Calculated properties

## TlCo3N (space group Pm-3m, no. 221), magnetic ordering: ferromagnetic
DFT-PBE results
mean atomic volume: 11.7 Å³ per atom

## perovskite potassium zinc fluoride
PBE+U results
mean atomic volume: 13.5 Å³ per atom
lab value: volume = 13.29 Å³/atom (diffraction)

## ordered InP0.5Sb0.5 (space group P3m1, no. 156)
PET-OMat-S (machine-learned potential) results
mean atomic volume: 31.4 Å³ per atom

## YIn2Ga9N12 (space group P1)
GFN1-xTB (tight binding) results
mean atomic volume: 13.4 Å³ per atom

## AlMn2W (space group Fm-3m, no. 225)
PET-OMat-S (machine-learned potential) results
mean atomic volume: 12.9 Å³ per atom

## Si2GeSn (space group P3m1), -1.5% biaxial strain in the (0001) plane
DFT-PBE results
mean atomic volume: 24.3 Å³ per atom

## GeCSi2O8 (space group P3), at 10 GPa
DFT-PBE results
mean atomic volume: 12.5 Å³ per atom

## PbCd4S4Se (space group I-4m2), +1.5% biaxial strain in the (100) plane
SevenNet-l3i5+D3(BJ) (machine-learned potential) results
mean atomic volume: 28.2 Å³ per atom